Calculated properties

In the lab, AuSn (P63/mmc) shows a volume of 22.35 Å³/atom (diffraction). PBE+D3 gives intermetallic AuSn in R-3m an atomic volume of 22 Å^3/atom.